DFT results

formula; space group; system; theory; atomic volume [Å^3/atom]; observed
wurtzite cadmium(II) selenide; P63mc, hexagonal; -1.5% uniaxial strain along [0001]; LAK; 30.3; unstrained CdSe (P63mc): volume = 28.05 Å³/atom (diffraction)
InSbSe2Te; R3m, rhombohedral; -; LDA; 26.2; -
delta-AuSn; -; -; r²SCAN; 23.0; volume = 22.35 Å³/atom (diffraction)
Pt3IrGe2Si2; Pm, monoclinic; -; PET-OMat-S (machine-learned potential); 15.8; -